Simulation summary

Al2CO (space group P-4m2, no. 115), (001) biaxial strain, ε = -1% / RS-DDH / computed minimum direct band gap: 2.474 eV
Mg5SSe4 (space group Immm, no. 71), under an applied pressure of 4 GPa / PBEsol+D3(BJ) / computed minimum direct band gap: 1.956 eV
CdTe (space group R3m, no. 160) / GW (G0W0 from r2SCAN) / computed minimum direct band gap: 1.659 eV; vs measured: CdTe (F-43m): band gap = 1.45 eV (298 K)
wolframite-type MgWO4 (space group P2/c), +1.6% biaxial strain in the (001) plane / mTASK / computed minimum direct band gap: 4.482 eV; vs measured: unstrained MgWO4 (wolframite, P2/c): band gap = 4.06 eV (direct, optical absorption)
Sb2Se3 (space group P-3m1, no. 164) / HSE06+D3 / computed minimum direct band gap: 0.570 eV; vs measured: Sb2Se3 (Pnma): smallest direct gap = 1.22 eV
LiCdP (space group F-43m), on the lattice of LiCdAs / GGA-PBEsol / computed minimum direct band gap: 0.303 eV; vs measured: unstrained LiCdP (half-Heusler, F-43m): band gap = 1.3 eV
Cu2InGaSe2Te2 (space group C2), +3% biaxial strain in the (001) plane / B3PW91 / computed minimum direct band gap: 0.975 eV
HfGeO4 (space group P2_12_12, no. 18) / AM05 / computed minimum direct band gap: 3.159 eV
Ga2Te5 (space group I4/m, no. 87), [001]–[110] shear strain: +2.4% / DD-PBE0+SOC / computed minimum direct band gap: 1.392 eV; vs measured: Ga2Te5 (I4/m): smallest direct gap = 1.36 eV (film, optical absorption corrected for scattering)
Ag2SnSe2Te (space group Cmc2_1, no. 36) / HISS+SOC / computed minimum direct band gap: 0.949 eV
Ga2Al3P2Sb3 (space group R3m, no. 160), under an applied pressure of 1.5 GPa / HSE / computed minimum direct band gap: 1.058 eV
NaCuF6 (space group R-3m, no. 166), under an applied pressure of 1.5 GPa / M06 / computed minimum direct band gap: 3.172 eV
BeZnTe2 (space group P-4m2, no. 115) / HSE / computed minimum direct band gap: 2.837 eV
RhGaS (space group Pmn21) / HSE / computed minimum direct band gap: 1.091 eV
Ba4AsSe2Cl (space group P2/m, no. 10) / GLLB-SC / computed minimum direct band gap: 1.986 eV
Ga2AlSb3 (space group I-4m2, no. 119), under uniaxial strain of +2.4% in the [100] direction / SCAN0 / computed minimum direct band gap: 1.354 eV